{"formula": "WRuNi2", "sg": "I4/mmm", "xc": "PET-OMat-S (machine-learned potential)", "elastic stiffness coefficient c44 [GPa]": 152.9, "polycrystalline Poisson's ratio ν (Hill average)": 0.302, "polycrystalline longitudinal sound velocity [km/s]": 5.578, "polycrystalline shear wave velocity [km/s]": 2.971, "elastic-constant Debye temperature T_D [K]": 422.8}
{"formula": "Zn2CdMgS4", "sg": "#160", "xc": "PET-OMAD-S (machine-learned potential)", "bulk modulus K [GPa]": 65}
{"formula": "SrCaTi4O10", "sg": "P1", "xc": "r2SCAN meta-GGA", "remark": "doubtful", "CBM effective mass [m_e]": 1.31}
{"formula": "Ga4Se3S2", "sg": "#12", "xc": "r2SCAN meta-GGA", "average distance from the Ga site to its 6 nearest neighbors [Å]": 2.625}
{"formula": "gurimite (barium orthovanadate)", "case": "-1% uniaxial strain along [1-100]", "xc": "HSE06 hybrid DFT", "photon energy at which the absorption coefficient reaches 10 μm⁻¹ [eV]": 5.526, "589 nm reflectivity [%]": 11.02, "refractive index at a wavelength of 589 nm": 1.994, "imaginary refractive index (589 nm)": 0.000, "refractive index at a wavelength of 193 nm": 2.103, "imaginary refractive index (193 nm)": 0.506}
{"formula": "Sr6AsP2At3", "sg": "#12", "case": "C2/m order with 33% unlike pairs", "xc": "GGA-PBEsol", "E − E(C2/m order, 67% unlike pairs) [meV atom⁻¹]": 0.352}
{"formula": "Sn2CoPd2Au", "sg": "#156", "xc": "r2SCAN meta-GGA", "atomic volume [Å^3/atom]": 16.4}
{"formula": "TiWO4", "sg": "#109", "case": "+1.6% biaxial strain in the (001) plane", "xc": "r2SCAN+rVV10", "calculated band-gap energy [eV]": 0.00}
{"formula": "NOClF4", "sg": "#108", "case": "at 1 GPa", "xc": "AK13", "remark": "doubtful", "hole effective mass m_h* harmonically averaged over directions [m_e]": 6.199}
{"formula": "Sn2V", "sg": "#70", "xc": "SCAN+rVV10", "calculated band-gap energy [eV]": 0.00}
{"formula": "BaCuO2", "sg": "Cmmm", "case": "-0.8% uniaxial strain along [010]", "xc": "PBEsol+DMFT", "largest long-lived d-shell local moment in the paramagnetic state [Bohr magnetons]": 0.786, "largest instantaneous d-electron local moment [Bohr magnetons]": 0.918}
{"formula": "ZrCuAl", "sg": "P-62m", "xc": "PET-OMAD-S (machine-learned potential)", "elastic stiffness coefficient c44 [GPa]": 90.86, "polycrystalline Poisson's ratio ν (Hill average)": 0.262, "polycrystalline longitudinal sound velocity [km/s]": 5.754, "polycrystalline shear wave velocity [km/s]": 3.266, "elastic-constant Debye temperature T_D [K]": 427.2}
{"formula": "Ga2InTeSe2", "sg": "#156", "case": "+2% biaxial strain in the (0001) plane", "xc": "HSE06+D3", "lattice parameter along the a axis [Å]": 4.034, "unit-cell edge length c [Å]": 24.97, "ρ [g/cm^3]": 5.094, "average nearest-neighbor distance [Å]": 2.583, "min. Se–1NN distance [Å]": 2.544, "distance from Se to its farthest first-shell neighbor [Å]": 2.639}
{"formula": "AlSc2YN4", "sg": "#12", "xc": "r2SCAN meta-GGA", "lattice parameter along the a axis [Å]": 10.58, "unit cell dimension b [Å]": 3.188, "unit-cell edge length c [Å]": 5.576, "ρ [g/cm^3]": 4.689, "average nearest-neighbor distance [Å]": 2.198, "conventional unit cell angle β [deg]": 99.59}
{"formula": "manganese fluorotitanate", "sg": "#2", "case": "-3% biaxial strain in the (010) plane", "xc": "HLE16", "magnetic moment per atom [μB/atom]": 0.00}
{"formula": "Ta5Mo", "sg": "Cmmm", "case": "at 16 GPa", "xc": "PBEsol+DMFT", "largest long-lived d-shell local moment in the paramagnetic state [Bohr magnetons]": 0.089, "largest instantaneous d-electron local moment [Bohr magnetons]": 1.711, "effective mass enhancement": 1.012}
{"formula": "MnFe11Ir4", "sg": "Pm-3m", "xc": "r2SCAN meta-GGA", "DOS near E_F (about ±0.4 eV) [states/eV per atom]": 0.565, "spin polarisation near the Fermi level [%]": -36.87, "largest local spin magnetic moment μ_spin [Bohr magnetons]": 3.546}
{"formula": "Al4CaBaO8", "sg": "#6", "xc": "r2SCAN meta-GGA", "atomic volume [Å^3/atom]": 11.3}
{"formula": "Ni3Co4Al", "sg": "P4/mmm", "case": "on the lattice of Ti3Co4Al", "xc": "LDA (VWN)", "DOS near E_F (about ±0.2 eV) [states/eV per atom]": 1.962, "spin polarisation near the Fermi level [%]": -77.56, "largest local spin magnetic moment μ_spin [Bohr magnetons]": 1.535}
{"formula": "carbon dioxide", "sg": "#136", "xc": "r2SCAN+D3(BJ)", "energy relative to the Pa-3 phase [meV atom⁻¹]": 8.81}
{"formula": "SnZnAg2STe3", "sg": "#8", "xc": "r2SCAN meta-GGA", "formation energy per atom [eV per atom]": -0.30}
{"formula": "WZr3N6", "sg": "#36", "xc": "PET-OMAD-S (machine-learned potential)", "Hill shear modulus [GPa]": 82.57, "polycrystalline Young's modulus (Hill) [GPa]": 215.8, "polycrystalline Poisson's ratio ν (Hill average)": 0.307, "polycrystalline longitudinal sound velocity [km/s]": 6.340, "polycrystalline shear wave velocity [km/s]": 3.347, "elastic-constant Debye temperature T_D [K]": 483.9}
{"formula": "B20-type manganese monogermanide", "case": "spins up-up-down-down", "observed": "MnGe (B20, P213): ordered moment 1.81 μB (for Mn, neutron powder diffraction)", "xc": "PBEsol+SOC", "DOS near E_F (about ±0.2 eV) [states/eV per atom]": 1.119, "largest local spin magnetic moment μ_spin [Bohr magnetons]": 1.141, "maximum absolute site-resolved orbital moment m_orb [Bohr magnetons]": 0.019, "relative total energy (ferromagnetic start = 0) [meV per Mn atom]": 73.67}
{"formula": "ZnTiLa2As2O2", "sg": "#115", "case": "-0.75% uniaxial strain along [100]", "xc": "PBEsol+DMFT", "largest long-lived d-shell local moment in the paramagnetic state [Bohr magnetons]": 0.465, "largest instantaneous d-electron local moment [Bohr magnetons]": 1.694, "effective mass enhancement": 1.339}
{"formula": "GaV3C", "sg": "#221", "xc": "HSE06 hybrid DFT", "remark": "doubtful", "formation energy per atom [eV per atom]": -0.52}
{"formula": "dilithium oxide", "sg": "#62", "observed": "Li2O (Fm-3m): optical gap 6.6 eV (optical absorption)", "xc": "MN15", "calculated band-gap energy [eV]": 9.34}
{"formula": "Sn4CuAuPd2", "sg": "#149", "xc": "vdW-DF3-opt2", "DOS near E_F (about ±0.4 eV) [states/eV per atom]": 0.388}
{"formula": "anti-K2NiF4-type Bi2Ca4O", "xc": "r2SCAN meta-GGA", "atomic volume [Å^3/atom]": 26.6}
{"formula": "PbRaCl6", "sg": "#148", "xc": "r2SCAN meta-GGA", "formation energy per atom [eV per atom]": -1.59}
{"formula": "Zn4La", "sg": "#63", "case": "+3.6% shear strain between [001] and [100]", "xc": "SCAN+rVV10", "DOS near E_F (about ±0.2 eV) [states/eV per atom]": 0.523}
{"formula": "VSrF6", "sg": "#166", "case": "spins alternating (10-11) planes", "xc": "optB88-vdW", "remark": "doubtful: it includes the strain energy of another functional's geometry", "energy relative to the ferromagnetically initialized configuration [meV per V atom]": -2.92}
{"formula": "USbBi", "sg": "#129", "case": "+3.6% biaxial strain in the (100) plane", "xc": "HLE17", "magnetic moment per atom [μB/atom]": 1.06}